First-principles data

GGA-PBEsol predicts that the V(Fe)× defect in triclinic MgFePO5 (space group No. 1) (32-atom cell, from the pure elements) has a formation energy of 3.18 eV.

HSE predicts that orthorhombic CsKZnSn (space group No. 40) has a calculated band gap of 0.98 eV.

r²SCAN gives the (110) surface plane of tetragonal W2Rh3Zn (space group No. 123) (3.9 Å film) a work function of 4.67 eV.

SCAN+rVV10 gives CaBiO3 (space group R3) a calculated widest gap near the Fermi level of 2.124 eV and a calculated gap between filled and empty levels of 2.124 eV.

GGA-PBEsol gives the Pt(Sn)× defect (10-fold site) in rhombohedral PtNi2Sn4 (space group No. 166) (28-atom cell) a density of states within about 0.4 eV of the Fermi level of 0.431 states/eV per atom.

HSE predicts that the (010) surface of CaHOAt (space group C2/m) (10.4 Å film) has a distance between the film's outermost nuclei of 9.177 Å and a shortest distance between two atoms of 0.958 Å.

GGA-PBEsol gives tetragonal Mg2Rh3In (space group No. 123) an elastic constant C33 of 214.5 GPa, an elastic constant C44 of 86.23 GPa, a Poisson's ratio (Hill average) of 0.284, a longitudinal speed of sound in a polycrystal of 5.241 km/s, a transverse speed of sound in a polycrystal of 2.877 km/s and an elastic Debye temperature of 385.6 K.

GGA-PBEsol gives the (100) surface plane of tetragonal ScRhPtSn (space group No. 119) (4.2 Å film) a density of states within about 0.2 eV of the Fermi level of 0.477 states/eV per atom.

HSE12 predicts that a (001)-oriented film of AgBS2 (about 9 Å thick (on the ordered crystal's own axes), with O for the outermost S) has an electron affinity of 3.92 eV.

HSE gives a neutral Zn vacancy (site 5 of 6) in CdZn3S3Se (space group P3m1) (48-atom cell, from the pure elements) (remark: doubtful: it includes the strain energy of another functional's geometry) a formation energy of 4.87 eV.

HSE gives the (11-20) surface of KZnP (space group P63/mmc) (6.1 Å film) a surface energy of 0.57 J/m2.

r2SCAN+D4 gives orthorhombic BaZnCl4 (space group No. 60) a volume of 28.3 Å³/atom. Experimentally, it has a volume of 28.37 Å³/atom (diffraction).

HSEsol gives the (010) surface of In3Ga2P5 (space group Imm2) (10.1 Å film) a calculated band gap of 1.70 eV.

HSE gives the (11-20) surface plane of rhombohedral ordered In0.8Ga0.2As0.6Sb0.4 (space group No. 160) (4.4 Å film) an ionization potential of 5.41 eV.

optB88-vdW gives orthorhombic NbCrMo (space group No. 74) (remark: doubtful: it includes the strain energy of another functional's geometry) an energy of mixing from NbCr2 and NbMo2 in the Fd-3m structure of 24.99 meV/atom.

GGA-PBEsol gives In6GaAs3Sb4 (space group P1) a calculated gap between filled and empty levels of 0.000 eV.

HSE gives the Si(Al) defect in tetragonal Y3ZnAl2 (space group No. 123) (1 in 8) a density of states within about 0.4 eV of the Fermi level of 0.374 states/eV per atom.

optB86b-vdW gives hexagonal TiIrGe (space group No. 190) a density of states within about 0.4 eV of the Fermi level of 0.464 states/eV per atom.

LDA predicts that the Pd(S)× defect in cubic palladium phosphide sulfide (PdPS) (space group No. 198) (24-atom cell, from the pure elements) (remark: doubtful: it includes the strain energy of another functional's geometry) has a formation energy of 1.83 eV.

GGA-PBEsol gives the (001) surface plane of orthorhombic titanium dioxide (TiO2) (space group No. 62) (18.1 Å film) a surface energy of 0.79 J/m2. When TiO2 (rutile, P42/mnm) is measured, the mean surface energy is 2.2 J/m² (anhydrous surface).

optB88-vdW predicts that Ti substituting for Nb in NbVSb4 (space group Cm) (1 in 6) (remark: doubtful: it includes the strain energy of another functional's geometry) has a substitution energy of -0.36 eV.

PET-MAD-S 1.6 (machine-learned potential) gives the F(i)× defect in trigonal tin telluride (SnTe) (space group No. 164) (36-atom cell, Te-rich) a formation energy of -2.51 eV.

HSE predicts that the (10-10) surface plane of hexagonal GdCd3 (space group No. 194) (11.4 Å film) has a calculated band gap of 0.00 eV.

HISS+SOC gives a (10-10)-oriented film of Nb2RuAl3 (about 13 Å thick (on the ordered crystal's own axes), with Si for the outermost Al) a work function of 4.09 eV.